Within revTPSS, AuGa intermetallic [Pnma] is found to have an incompressibility of 112 GPa. Within r2SCAN, BaAl₂O₇B₂ [R32] is found to have a heat of formation of -3.06 eV per atom. pyrochlore In₂Mn₂O₇ (transition: Curie) was studied in HSE06 fit to orders, where its mean-field Curie temperature from HSE06 energy mapping equals 179 K, its Curie-Weiss temperature from HSE06 energy mapping equals 179 K, its width of the magnon spectrum from mapping HSE06 energies of magnetic orders onto a spin model equals 41 meV and its Dsw (HSE06 energy mapping) equals 64 meV Å². Measurements on it find a Curie-Weiss temperature of 155 K. Within r2SCAN, a (1 0 0) slab of titanium tantalum carbide Ti₃TaC₄ [Pm-3m] is found to have a γ_surf of 1.75 J m-2.